DFT results

Formula & Space group & System & Functional & Remark & Result & expt. \\
\hline
Hg$_2$Ag$_2$Cl$_3$Br & Pmm2 & - & MACE-MPA-0 (machine-learned potential) & doubtful: it relaxed to a cell whose proportions differ from the given one's by over 8%; without LO-TO splitting & highest-frequency Γ mode without LO–TO splitting 214 cm⁻¹ & - \\
CuSbF$_4$ & Cmmm & at 3 GPa & DFT (PBEsol) & - & lattice constant a 6.846 Å; mass density 5.119 g/cm3; relative volume variation -4.143 % & - \\
ScBN2 & Cm & - & PBE+D3(BJ) & - & volume 10.1 Å^3/atom & - \\
GeHfO$_4$ & P312 & - & r2SCAN meta-GGA & - & electron effective mass m* 0.69 mₑ & - \\
Hf$_2$SrBaO$_6$ & Imm2 & - & DFT (PBEsol) & doubtful & m$_h$* (harmonic average over directions) 2.070 mₑ & - \\
SnGe3SSe3 & Pm & at 2 GPa & DFT-LDA & - & m$_h$* (harmonic average over directions) 0.275 mₑ & - \\
W$_3$CrCN$_3$ & P3m1 & - & PET-OMat-S (machine-learned potential) & without LO-TO splitting & highest-frequency Γ mode without LO–TO splitting 676 cm⁻¹ & - \\
ZrC$_{12}$ & Fm$\bar{3}$m & - & PET-OMat-S (machine-learned potential) & without LO-TO splitting & highest-frequency Γ mode without LO–TO splitting 1015 cm⁻¹ & - \\
HfZrPb$_2$O$_6$ & R3m & - & DFT (PBE) & - & formation energy -2.55 eV/atom & - \\
YSc2N3 & P-3m1 & -1% uniaxial strain along [0001] & DFT (PBE) & - & E$_{strained}$ − E$_{unstrained}$ 1.412 meV/atom; tension-positive uniaxial stress -3.467 GPa & - \\
antifluorite Li2S & Fm-3m & - & PET-OMat-S+D3(BJ) (machine-learned potential) & - & G$_{VRH}$ 36.42 GPa; Young's modulus (Voigt–Reuss–Hill average) 86.75 GPa; single-crystal elastic constant C11 92.36 GPa; single-crystal elastic constant C12 24.00 GPa; single-crystal elastic constant C44 37.99 GPa; Hill-averaged Poisson ratio 0.191 & - \\
Ge$_2$Si$_3$ & Cm & -1% biaxial strain in the (010) plane & Tersoff (force field) & - & volume 20.7 Å^3/atom & - \\
SrEuO$_2$ & P2/m & +3.6% uniaxial strain along [001] & HSEsol & - & highest spin magnetic moment among all atomic sites 6.766 μ_B & - \\
Ca$_2$SrF$_6$ & P$\bar{3}$m1 & - & DFT (PBEsol) & - & electron effective mass m* 0.54 mₑ & - \\
zinc-blende SiGe & F-43m & at 4 GPa & revTPSS & - & calculated E$_g$ 0.44 eV & Si0.5Ge0.5 (alloy, amorphous): optical gap = 1.45 eV (film, hydrogenated a-Si,Ge:H, about 50 at.% Ge, glow discharge, Tauc plot) \\
Al$_2$Zn$_2$Cs & I4/mmm & - & PET-OMat-S (machine-learned potential) & - & formation energy 0.21 eV/atom & - \\
Ga$_7$P$_4$As$_3$ & R3 & -0.5% biaxial strain in the (0001) plane & DFT (PBEsol) & - & lowest Γ-point phonon frequency excluding acoustic modes (imaginary reported as negative) 85.05 cm⁻¹ & - \\
AlTi$_2$Ga$_3$O$_9$ & P$\bar{3}$m1 & - & DFT (PBE) & doubtful & m$_h$* (harmonic average over directions) 0.857 mₑ & - \\
Zr$_2$CN & P4/mmm & - & r2SCAN meta-GGA & - & density of states within about 0.4 eV of the Fermi energy 0.247 states/eV per atom & - \\
lanthanum oxytelluride & I4/mmm & +1% biaxial strain in the (001) plane & DFT (PBE) & - & volume 22.9 Å^3/atom & unstrained La2O2Te (I4/mmm): volume = 22.26 Å³/atom (diffraction) \\
SnTiBa$_2$O$_6$ & P4/mmm & +1.5% uniaxial strain along [100] & revTPSS & doubtful & electron effective mass m* 0.67 mₑ & - \\
NaCs$_2$I$_3$ & P$\bar{3}$m1 & - & DFT (PBE) & - & volume 51.5 Å^3/atom & - \\
Zr$_2$SrBaO$_6$ & R3m & - & MACE-MPA-0+D3(BJ) (machine-learned potential) & - & formation energy -3.45 eV/atom & - \\
GaBPAs & R3m & - & DFT (PBEsol) & - & volume 16.7 Å^3/atom & - \\
Ru$_2$NbZrSi$_2$ & Pm & +1% biaxial strain in the (010) plane & PET-OMat-S (machine-learned potential) & - & E$_{strained}$ − E$_{unstrained}$ 2.708 meV/atom; average in-plane normal stress (+ tensile, − compressive) 2.494 GPa & - \\
Sb$_4$S$_3$Se$_3$ & - & two-dimensional (2D) nanosheet & PBE+D3 & doubtful & E$_{vac}$ − E$_{CBM}$ 4.56 eV & - \\
tetragonal zirconium dioxide & - & - & RPBE & doubtful & m$_h$* (harmonic average over directions) 1.560 mₑ & - \\
Fe$_6$GeSi & P4/mmm & +2% biaxial strain in the (001) plane, other dimensions held & DFT (PBEsol) & - & magnetic moment per atom 1.57 μB per atom & - \\
Zn$_3$MgO$_4$ & P3m1 & +1.6% biaxial strain in the (0001) plane & GW (G0W0@PBEsol) & - & calculated E$_g$ 2.53 eV & Zn3MgO4 (alloy, P63mc): band gap = 3.83 eV (film, optical absorption) \\
HgBaO$_2$ & R$\bar{3}$m & +1.6% uniaxial strain along [1-100] & PET-MAD-S 1.6 (machine-learned potential) & - & volume 24.0 Å^3/atom & unstrained HgBaO2 (P6322): volume = 20.59 Å³/atom (diffraction) \\
InCuSn2 & Pmma & - & DFT (PBE) & - & volume 25.3 Å^3/atom & - \\
Al$_6$NbTi & C2/m & +1% biaxial strain in the (100) plane & MACE-MPA-0 (machine-learned potential) & - & E$_{strained}$ − E$_{unstrained}$ 3.098 meV/atom; average in-plane normal stress (+ tensile, − compressive) 3.120 GPa & - \\